Calculated properties

## monoclinic WY2O6
DD-RSH-CAM with spin-orbit coupling results
theoretical E_g: 5.95 eV

## SnF2 in P41212
hybrid DFT (HSE06) results
mean atomic volume: 20.2 Å³/atom
experimental value: SnF2 (P212121): volume 18.11 Å³/atom (diffraction)

## V2B in I4/m
DFT (r2SCAN) results
r2SCAN resistivity of a square wire of width 8 nm at 300 K, including any spin-orbit correction: 22.2 micro-ohm cm
r2SCAN Drude scattering time τ of electrons at 300 K, including any SOC correction: 13.6 fs
Ziman resistivity ρ_e-ph at T = 77 K (r²SCAN plus SOC correction, if any): 1.34 micro-ohm cm
plasma energy ħω_p calculated with r2SCAN, including any SOC shift: 3.98 eV
relative increase in electron-phonon resistivity with temperature at 300 K in r²SCAN (spin-orbit correction included, if any): 0.435 % per K
resistivity along the most resistive direction divided by that along the least resistive (r²SCAN, any spin-orbit correction included): 1.67

## SrLi2GeTe4 in I-42m
DFT (r2SCAN) results
ρ: 4.61 g/cm³
decomposition energy (negative if stable): 4 meV/atom
E_coh: 3.22 eV atom⁻¹